DFT results

crystal; symmetry; case; theory; remark; result; expt.
In2PAs; P3m1; -; PBE; without LO-TO splitting; top optical phonon 308 cm⁻¹; -
SiSSe; P3m1; shear strain of +2.25% between the [1-100] and [0001] directions; PET-OMat-S+D3(BJ) (machine-learned potential); -; "energy relative to the unstrained cell 0.262 meV/atom; shear stress 0.124 GPa"; -
HfWTe8; P422; -; PBEsol; doubtful: it includes the strain energy of another functional's geometry; energy of formation -0.25 eV per atom; -
MoCo3; Pm-3m; -; PBEsol; -; bulk modulus 288 GPa; -
ZrTaSiGe; Pmm2; +0.5% equibiaxial strain in (010); PBEsol; -; volume 17.1 Å³ per atom; -
Ga3PAsSb; Imm2; +1% equibiaxial strain in (001); PBEsol; -; "energy relative to the unstrained cell 1.440 meV/atom; mean in-plane stress, positive in tension 1.050 GPa"; -
CuAl4; Ccce; at 7.5 GPa; r2SCAN; -; density of states within about 0.2 eV of the Fermi level 0.282 states/eV per atom; -
C15b ZrNi5; -; -1.2% equibiaxial strain in (111); PBE; -; volume 12.4 Å³ per atom; -
ZrSe2; -; two-dimensional structure, uniaxially strained by +2.4% along a shortest lattice vector, transverse dimensions unchanged; PBEsol; -; lowest optical phonon at the zone centre (negative if imaginary) 102.2 cm⁻¹; -
Zr2SiO3; P-6m2; -; MACE-MPA-0 (machine-learned potential); doubtful: it relaxed to a cell whose proportions differ from the given one's by over 8%; volume 15.8 Å³ per atom; -
GaAl3O6; R-3; +3% uniaxial strain along [0001]; PBE0@PBE; -; theoretical smallest direct gap 6.895 eV; GaAl3O6 (alloy, R-3c): band gap 7.88 eV (film, XPS energy-loss onset)
BaSnZr2O6; Pmm2; -0.5% biaxial strain in the (001) plane; r2SCAN; -; mean electron mass 0.84 electron masses; -
K2SbNbO6; Pm; -; r2SCAN+rVV10; doubtful: it includes the strain energy of another functional's geometry; energy of formation -2.30 eV per atom; -
ZnSiN2; R3m; -; r2SCAN; -; "elastic constant C13 91.18 GPa; elastic constant C33 381.5 GPa; elastic constant C44 81.05 GPa; Poisson's ratio (Hill average) 0.275; longitudinal speed of sound in a polycrystal 8.171 km/s; transverse speed of sound in a polycrystal 4.555 km/s"; -
Fe2CoNi; P4mm; -; PET-OMat-S (machine-learned potential); -; volume 11.4 Å³ per atom; -
GeSi3; P3m1; -; PBEsol; -; volume 21.0 Å³ per atom; -
ordered Si0.5Ge0.5O2; P21; -; PBEsol; -; theoretical smallest direct gap 4.257 eV; -
cubic WO3; -; -0.75% equibiaxial strain in (001); BLYP; -; "energy relative to the unstrained cell 3.143 meV/atom; mean in-plane stress, positive in tension -4.740 GPa"; -
InGa2N2As; Imm2; -; PBEsol; -; volume 15.9 Å³ per atom; -
Cs5Sr2As3; I4/mmm; -; PBEsol; doubtful: the gap is so narrow that the bands may be crossed or inverted; theoretical band gap 0.05 eV; -
HfTa2Nb2N5; R-3m; -; PET-OMat-S (machine-learned potential); -; volume 11.1 Å³ per atom; -
ordered ZnS0.2Se0.4Te0.4; R3m; -; PBE+D3(BJ); doubtful: it includes the strain energy of another functional's geometry; energy of formation -0.60 eV per atom; -
Co3NiSi8; C2/m; [100] axis strained uniaxially by -1%; PET-OMat-S (machine-learned potential); -; volume 12.8 Å³ per atom; -
ordered W0.75Mo0.25Se2; Pmm2; [010] axis strained uniaxially by +3.6%; PBE+D3(BJ); -; volume 20.5 Å³ per atom; -
Fe2C; Pnnm; -; PBEsol; -; "lattice constant a 4.255 Å; lattice constant b 4.642 Å; lattice constant c 2.804 Å; density 7.418 g/cm³; mean distance to the nearest neighbour 1.905 Å; shortest distance from C to its first shell of neighbours 1.905 Å"; "Fe2C (Pnnm): a = 4.318 Å (nanostructure, quoted experiment, on the paper's own axes); Fe2C (phase not stated): density 7.185 g/cm³ (X-ray)"
SnOS; P4/nmm; -; r2SCAN+rVV10; -; volume 15.8 Å³ per atom; -
KInOSe; Pmm2; +2.4% [100] uniaxial strain, lateral dimensions fixed; PBEsol; -; "mean distance to the nearest neighbour 2.370 Å; shortest distance from In to its first shell of neighbours 2.144 Å; longest distance from In to its first shell of neighbours 2.144 Å"; -
Na2LaYO4; C2/m; -; PBE; -; volume 15.4 Å³ per atom; -
TaHf2V2N5; R3m; 4 GPa; PBE; -; "lattice constant a 3.090 Å; lattice constant c 37.10 Å; density 11.53 g/cm³; mean distance to the nearest neighbour 2.152 Å; mean distance from the Hf site to its 6 nearest neighbours 2.225 Å"; -
HfGeSi4N8; F-43m; -; PBEsol; -; theoretical band gap 2.99 eV; -
ordered Ba0.5Sr0.5HfO3; P4/mmm; [001] axis strained uniaxially by +2.4%; rev-vdW-DF2; -; mean electron mass 0.46 electron masses; -
PdPbBi; I4mm; -; optB88-vdW; -; "density of states at the Fermi level 0.433 states/eV per atom; mean Fermi velocity 8.396 10⁵ m/s"; -